{"compound": "Mg6Zn2Se5STe2", "space_group": "Fmm2", "method": "HSE06", "atomic volume [Å³ per atom]": 26.5}
{"compound": "1T-TiS2", "space_group": "P-3m1", "method": "LDA", "atomic volume [Å³ per atom]": 17.4, "measured": "volume = 18.96 Å³/atom (diffraction)"}
{"compound": "FeTa2S6", "space_group": "Cm", "method": "HSE06+D3", "atomic volume [Å³ per atom]": 18.4}
{"compound": "MgCd3S2Se2", "space_group": "Cm", "method": "PET-MAD-S 1.6 (machine-learned potential)", "atomic volume [Å³ per atom]": 26.4}